Within DFT-r2SCAN, cubic F$_3$MnRb is found to have a cell volume per atom of 15.2 Å3/atom.

β-GaS was studied in DFT-r2SCAN, where its B$_0$ equals 24 GPa. In experiments on it, the bulk modulus is 37 GPa.

K3SmGa3B12S12I (P6322) (on the r2SCAN structure) was studied in r2SCAN0 (remark: 4f levels left out), where its calculated minimum direct energy gap equals 4.34 eV. When it is measured, the optical gap is 2.35 eV (diffuse reflectance).

Within HSEsol, spinel Ga$_2$O$_4$Zn (No. 227) is found to have an electronic contribution to the dielectric constant of 3.65. When it is measured, the electronic permittivity is 3.78 (single crystal, infrared ellipsometry).

TiOCl (Pmmn) was studied in revTPSS (remark: it relaxed far from the starting structure), where its enthalpy of formation equals -2.37 eV/atom. Measurements on it find a formation enthalpy of -184.2 kcal/mol (298 K).

pyrite-type As$_2$Si was studied in DFT-HSE06, where its unit-cell parameter a equals 6.021 Å. When As2Si (Pa-3) is measured, a = 6.023 Å (diffraction).

β-Ga$_2$Se$_3$ was studied in r2SCANh, where its unit-cell parameter a equals 6.714 Å, its b equals 11.805 Å, its lattice parameter c equals 6.679 Å and its lattice angle β equals 108.56 degrees. When Ga2Se3 (Cc) is measured, a = 6.66 Å (diffraction structure determination, on the paper's own axes).

Within mBJ, I$_2$O$_6$Pd (No. 61) (structure from r2SCAN with the rVV10 vdW correction) is found to have a calculated minimum direct energy gap of 1.79 eV.

Within DFT-HSE06, strontium hexaferrite (Fe$_{12}$O$_{19}$Sr) is found to have a spin magnetic moment μ$_S$ on the iron atom of 4.00 μB and a spin magnetic moment μ$_S$ on the oxygen atom of 0.39 μB.

Al$_2$Os (No. 139) (r2SCAN-optimized structure) was studied in AFQMC, where its energy of cohesion equals 5.91 eV/atom.

Cu$_2$O$_2$Pb (No. 15) was studied in revTPSS, where its unit-cell parameter a equals 8.033 Å, its b equals 8.139 Å, its lattice parameter c equals 6.108 Å and its lattice angle β equals 133.43 degrees. Experiment gives it a = 8.223, b = 8.289, c = 6.015 Å (diffraction, on the paper's own axes).

AsI3 (R-3) was studied in PET-MAD (a learned potential that was trained on r2SCAN), at its own relaxed structure and not DFT's, where its cell volume per atom equals 42.0 Å3/atom. Measurements on it find a volume of 40.19 Å³/atom (diffraction).

L21 GaNi$_2$V was studied in DFT (LDA), where its enthalpy of formation equals -0.33 eV/atom.

Within HSEsol, K2Mo3O10 (C2/c) is found to have an enthalpy of formation of -2.06 eV/atom.

Within r2SCAN0, SrSeO4 (P21/c) is found to have an enthalpy of formation of -1.86 eV/atom. Measurements on it find a formation enthalpy of -1143 kJ/mol (298 K).

Ga$_3$Sc$_5$ (No. 193) was studied in vdW-DF-cx, where its cell volume per atom equals 20.4 Å3/atom.